{"compound": "Cs4Mg2SnSi", "space_group": "Amm2", "method": "PET-OMat-S (machine-learned potential)", "mean atomic volume [Å^3/atom]": 45.9}
{"compound": "BaCu2S2", "space_group": "I41/amd", "method": "r²SCAN+D3(BJ)", "low-frequency dielectric constant": 12.1}
{"compound": "Hf2RuN3", "space_group": "I4/mmm", "method": "HSE06", "formation energy [eV per atom]": -1.18}
{"compound": "Pb4GeSn3", "space_group": "P-43m", "method": "HSE06", "mean atomic volume [Å^3/atom]": 36.7}
{"compound": "In4NP2Bi", "space_group": "P3m1", "method": "PET-MAD-S 1.6 (machine-learned potential)", "formation energy [eV per atom]": -0.02}
{"compound": "Nb10FeCo", "space_group": "I4/mmm", "method": "r2SCAN", "density of states N(E) averaged over approximately EF ± 0.4 eV [states/eV per atom]": 1.017, "spin polarisation of the electronic states near the Fermi level [%]": 10.75, "highest Γ-point phonon frequency of the simulation cell [cm⁻¹]": 237.7, "max. atomic spin moment ms [μB]": 2.119, "excess enthalpy over a mechanical mixture of P4/mmm Nb5Fe and P4/mmm Nb5Co [meV/atom]": -23.09}
{"compound": "MgNiGa", "space_group": "I4mm", "method": "r2SCAN", "wavenumber of the lowest-lying optical phonon at the Brillouin zone centre (negative if imaginary) [cm⁻¹]": 175.0}
{"compound": "wurtzite gallium phosphide", "space_group": "P63mc", "system": "(10-10) in-plane biaxial strain of -0.75%", "method": "r2SCAN", "remark": "without LO-TO splitting", "ω_max(Γ) [cm⁻¹]": 382, "experiment": "unstrained GaP (F-43m): highest zone-centre phonon 366 cm⁻¹ (300 K, infrared reflectivity)"}
{"compound": "Pb3CdSSe3", "space_group": "Imm2", "system": "(001) in-plane biaxial strain of +1%", "method": "HSE12", "calculated minimum vertical band gap [eV]": 1.777}
{"compound": "CdGeP2 (cadmium germanium phosphide)", "space_group": "P-4m2", "system": "constrained to the ZnGeP2 lattice", "method": "PBEsol", "density of states N(E) averaged over approximately EF ± 0.2 eV [states/eV per atom]": 0.035}
{"compound": "La2Ru2GeSi", "space_group": "P4mm", "system": "pressure: 6 GPa", "method": "r2SCAN", "wavenumber of the lowest-lying optical phonon at the Brillouin zone centre (negative if imaginary) [cm⁻¹]": 101.1}
{"compound": "Rh2CuGe", "space_group": "P4/mmm", "method": "r²SCAN+rVV10", "formation energy [eV per atom]": -0.32}
{"compound": "Ba2GeO4", "space_group": "I4/mmm", "method": "r2SCAN", "wavenumber of the lowest-lying optical phonon at the Brillouin zone centre (negative if imaginary) [cm⁻¹]": 104.2}
{"compound": "Sc3Ag2Zn", "space_group": "P4/mmm", "method": "MACE-MPA-0 (machine-learned potential)", "elastic constant C44 [GPa]": 49.62, "polycrystalline Poisson's ratio ν (Hill average)": 0.285, "polycrystalline P-wave velocity [km/s]": 4.437, "polycrystalline shear wave velocity [km/s]": 2.432, "elastic Debye temperature θD [K]": 298.0}
{"compound": "InGa2Al3P6", "space_group": "P-4m2", "system": "pressure: 1 GPa", "method": "PBEsol+D3", "calculated energy gap [eV]": 1.43}
{"compound": "BaMg2Sb2", "space_group": "Fddd", "method": "PET-OMAD-S (machine-learned potential)", "bulk elastic modulus [GPa]": 35}
{"compound": "ScSi2NbO8", "space_group": "I-4m2", "method": "r2SCAN", "formation energy [eV per atom]": -3.19}
{"compound": "NaMgBi", "space_group": "R-3m", "method": "PBEsol", "calculated energy gap [eV]": 0.17}
{"compound": "CaLaPdAu", "space_group": "F-43m", "method": "PBEsol", "density of states N(E) averaged over approximately EF ± 0.2 eV [states/eV per atom]": 0.606, "average electron speed at the Fermi level [10⁵ m/s]": 5.739, "Hill-averaged shear modulus GH [GPa]": 23.75, "VRH-averaged elastic modulus E [GPa]": 64.15, "elastic constant C11 [GPa]": 103.1, "elastic constant C12 [GPa]": 55.68}
{"compound": "MgCd2Zn5O8", "space_group": "P3m1", "method": "AK13", "electron effective mass m* [m0]": 0.32}
{"compound": "Ca2PtO4", "space_group": "Cmmm", "method": "r2SCAN", "electron effective mass m* [m0]": 1.28}
{"compound": "CaIn2SnO6", "space_group": "R3", "system": "pressure: 6 GPa", "method": "PET-OMat-S (machine-learned potential)", "mean atomic volume [Å^3/atom]": 13.0}
{"compound": "YLu2F3Br6", "space_group": "C2/m", "system": "+1% [001] uniaxial strain", "method": "CAM-B3LYP+SOC", "calculated energy gap [eV]": 7.71}
{"compound": "SnS2 (tin disulfide)", "space_group": "Pnnm", "system": "constrained to the PbS2 lattice", "method": "r²SCAN50", "calculated minimum vertical band gap [eV]": 3.186, "experiment": "unstrained SnS2 (CdI2 type (C6), P-3m1): smallest direct gap 2.88 eV (direct transition, optical absorption)"}
{"compound": "CrSn4", "space_group": "Im-3m", "system": "on the lattice of CrAl4", "method": "PBEsol+SOC", "magnetic moment per atom [μB per atom]": 0.32}
{"compound": "MgCdBe4Te6", "space_group": "P3m1", "method": "SevenNet-0 (machine-learned potential)", "mean atomic volume [Å^3/atom]": 26.5}
{"compound": "HfAgSn2", "space_group": "P4/mmm", "method": "rMS-RPBEl", "formation energy [eV per atom]": -0.17}
{"compound": "NaLiMgSe2", "space_group": "I-4m2", "method": "GW (G₀W₀@HSE06)", "calculated energy gap [eV]": 3.66}
{"compound": "VIr2Zn", "space_group": "P4/mmm", "system": "pressure: 8 GPa", "method": "TM", "density of states N(E) averaged over approximately EF ± 0.2 eV [states/eV per atom]": 0.730, "average electron speed at the Fermi level [10⁵ m/s]": 5.086}
{"compound": "ZnSiO3 (zinc metasilicate)", "space_group": "Pm-3m", "method": "LDA", "density of states N(E) averaged over approximately EF ± 0.2 eV [states/eV per atom]": 0.124, "Hill-averaged shear modulus GH [GPa]": 123.2, "VRH-averaged elastic modulus E [GPa]": 320.7, "elastic constant C11 [GPa]": 377.8, "elastic constant C12 [GPa]": 215.0, "elastic constant C44 [GPa]": 162.6}
{"compound": "tetragonal CsAgCl2", "method": "LDA", "mean atomic volume [Å^3/atom]": 28.3, "experiment": "CsAgCl2 (Cmcm): volume 29.84 Å³/atom (diffraction)"}
{"compound": "InGa2AlP4", "space_group": "R3m", "method": "PBEsol", "mean atomic volume [Å^3/atom]": 21.5}